Computed values

formula, symmetry, measured, method, result
α-titanium, P63/mmc, volume 17.66 Å³/atom (diffraction), RPBE, volume per atom 17.8 Å^3/atom
VCo3, I4/mmm, -, PBEsol, a 3.473 Å; c lattice constant 7.010 Å; crystal density 8.944 g/cc; mean NN distance 2.456 Å; avg. distance from V to its 12 NNs 2.463 Å